Computed values

Q: What does HSE06, with the vacuum from r²SCAN+rVV10 give for the (110) surface plane of monoclinic Cl$_{4}$F$_{2}$Rb$_{2}$Ti (C2/m)?
A: The ionisation energy by HSE06 is 7.61 eV and the electron affinity by HSE06 is 4.12 eV.

Q: What does r²SCAN+D4 give for orthorhombic HOY (Pnma)?
A: The energy of formation is -2.54 eV per atom.

Task: estimate the r2SCAN meta-GGA result for orthorhombic CsSe$_{3}$YZn (Cmcm).
Answer: electron mass in the lightest direction 0.29 mₑ, electron mass in the heaviest direction 3.09 mₑ, density-of-states mass of the electrons 1.24 mₑ, electrons' distance to the next band at their edge 0.45 eV, electrons' least distance to the next band, among the states near their edge 0.20 eV and distance from the electrons' edge to the other spin's 0.00 eV

Task: estimate the HSE06 hybrid DFT result for orthorhombic Cl$_{5}$CsPb$_{2}$ (Cmmm).
Answer: calculated band gap 3.17 eV
In the lab, Cl5CsPb2 (I4/mcm) shows an optical gap of 4.46 eV (powder, diffuse reflectance onset).

Q: What does a hybrid's calculation of manganese's light (HSE06 ΔSCF on r²SCAN+U's structure, scaled to measurement) give for trigonal O$_{14}$Pb$_{3}$Si$_{5}$Zn (P321)?
A: The energy of Mn²⁺'s emission is 1.67 eV.

Q: What does r2SCAN meta-GGA give for hexagonal Mg$_{2}$Sn (P$\bar{6}$2m)?
A: The energy of formation is -0.18 eV per atom.
In the lab, Mg2Sn (CaF2 type (C1), Fm-3m) shows a formation enthalpy of -80.5 kJ/mol, or -0.278 eV/atom (298 K).

Q: What does vdW-DF-cx give for HfSe3 (P21/m)?
A: The net moment is 0.00 μB per atom.

Task: estimate the VASP (PBEsol with hybrid band edges) result for MoSe$_{2}$ grown at 1100 °C (anion share 0.9) with Nb at a doping level of 10^20 cm⁻³ (remark: in holes, at the solubility limit).
Answer: log10 of the doping limit per cm³ 20.58

Q: What does r²SCAN+rVV10 give for the (105) surface of ThGa2 (I41/amd)?
A: The surface energy is 1.58 J/m².

Q: What does r²SCAN+rVV10 give for monoclinic S$_{4}$Sn$_{3}$Sr (Cm)?
A: The density is 4.67 g/cm³, the energy above competing phases is 3 meV/atom and the cohesive energy is 4.09 eV/atom.

Q: What does r2SCAN meta-GGA give for hexagonal Si$_{3}$V$_{3}$W$_{2}$ (P6$_{3}$/mcm)?
A: The energy of formation is -0.30 eV per atom.

Q: What does HSE06 hybrid DFT give for monoclinic La$_{3}$Lu$_{3}$S$_{2}$Se$_{7}$ (P2$_{1}$/m)?
A: The calculated band gap is 2.20 eV.

Q: What does r2SCAN meta-GGA give for tetragonal LaN$_{2}$ThTl (I4mm) (no spin)?
A: The energy of formation is -1.29 eV per atom.

Q: What does r2SCAN meta-GGA give for tetragonal Br$_{2}$CdF$_{2}$Na$_{2}$ (I4/mmm)?
A: The hole mass in the heaviest direction is 2.60 mₑ, the holes' distance to the next band at their edge is 0.31 eV, the electrons' least distance to the next band, among the states near their edge is 2.90 eV and the holes' least distance to the next band, among the states near their edge is 0.00 eV.

Q: What does r²SCAN+rVV10 give for the (001) surface plane of monoclinic CsPd$_{4}$Sb$_{4}$ (P2/m)?
A: The surface energy is 0.20 J/m².

Task: estimate the r²SCAN+rVV10 result for the (10$\bar{1}$2) surface plane of hexagonal LaPPt (P6$_{3}$/mmc).
Answer: work function 3.60 eV

Q: What does r2SCAN meta-GGA give for the (0001) surface plane of hexagonal CO$_{2}$W$_{2}$ (P$\bar{6}$m2)?
A: The surface energy is 10.26 J/m².

Q: What does r2SCAN meta-GGA give for tetragonal O$_{7}$SrTa$_{2}$Tl$_{2}$ (I4/mmm)?
A: The depth of the self-trapped hole's level is 1.71 eV and the hole self-trapping energy is 0.49 eV.

Task: estimate the r2SCAN meta-GGA result for Co3AlO6 (R3).
Answer: shear modulus 165 GPa and Young's modulus 412 GPa

Task: estimate the r2SCAN meta-GGA result for monoclinic Cl$_{2}$Hg$_{2}$P (C2/m).
Answer: energy of formation -0.59 eV per atom

Q: What does r2SCAN meta-GGA give for orthorhombic HfPoSe (Pnma)?
A: The density is 8.27 g/cm³, the energy above competing phases is 1 meV/atom, the cohesive energy is 4.80 eV/atom and the states at Fermi level is 0.10 per eV per atom.

Task: estimate the r2SCAN meta-GGA result for monoclinic GdO$_{3}$Rb$_{3}$ (C2/m).
Answer: density 4.52 g/cm³, energy above competing phases 58 meV/atom and cohesive energy 4.14 eV/atom

Task: estimate the PET-MAD, by classical dynamics result for CsLiY2O4 (R3m) (element: Li, temperature: 600, vacancies: 2).
Answer: log10 of Li's tracer diffusion coefficient (or its upper limit) at 600 K with 2% of its sites empty, in dynamics under a universal potential -5.13 cm²/s, log10 of Li's ionic conductivity (or its upper limit) at 600 K with 2% of its sites empty, in dynamics under a universal potential -0.54 S/cm and activation energy of Li's diffusion with 2% of its sites empty, in dynamics under a universal potential 0.21 eV

Task: estimate the NEVPT2 result for thortveitite-type O$_{7}$P$_{2}$Zn$_{2}$.
Answer: energy of Ni²⁺'s ³T2 band 0.88 eV, energy of Ni²⁺'s ³T1(F) band 1.53 eV and energy of Ni²⁺'s ³T1(P) band 3.17 eV

Q: What does our DFT code (r²SCAN) give for GaAs grown at 1000 °C (anion share 0.45) with Zn at a doping level of 10^19.12 cm⁻³?
A: The log10 of the holes per cm³ is 19.12, the log10 of the compensating charge per cm³ is 13.48, the log10 of the solubility per cm³ is 20.74 and the supersaturation is -0.927 eV.

Task: estimate the VASP (PBEsol with hybrid band edges) result for 4H-SiC, doped with 10^19.1 cm⁻³ Al, grown at 2100 °C with anion share 1 and 10^−1 bar of hydrogen, annealed at 1200 °C (remark: hydrogen from H2 or its compound with the anion, whichever gives it the lower chemical potential).
Answer: log10 of the holes per cm³ 16.72, acceptor level 0.354 eV and supersaturation -0.911 eV

Q: What does r²SCAN+rVV10 give for AlO$_{3}$Sc perovskite (Pnma)?
A: The energy of formation is -3.64 eV per atom.

Q: What does r2SCAN meta-GGA give for trigonal Al$_{2}$Si$_{2}$Sr (P$\bar{3}$m1)?
A: The volume is 22.6 Å³ per atom.

Q: What does r2SCAN meta-GGA give for tetragonal LaPtZr (P4/nmm)?
A: The energy of formation is -0.91 eV per atom.

Q: What does r2SCAN meta-GGA give for hexagonal Al$_{2}$Ba$_{2}$Be$_{4}$O$_{9}$ (P$\bar{6}$2c)?
A: The density is 4.54 g/cm³, the energy above competing phases is 59 meV/atom and the cohesive energy is 6.11 eV/atom.

Task: estimate the r²SCAN+rVV10 result for ZnSe (P-3m1).
Answer: density 5.20 g/cm³, energy above competing phases 132 meV/atom and cohesive energy 2.89 eV/atom
Measurements on ZnSe (F-43m) find a density of 5.266 g/cm³ and a cohesive energy of 2.58 eV per atom (heats of formation).

Task: estimate the DFT code (r²SCAN, Freysoldt) result for HfO$_{2}$:Sn,Sr with a 3-fold V$_{O}$ beside both dopants (Δμ(O) = −3.9 eV).
Answer: depth of the first electron 1.58 eV, relaxation energy of the first electron 1.57 eV, correlation energy U -0.442 eV and binding energy 2.80 eV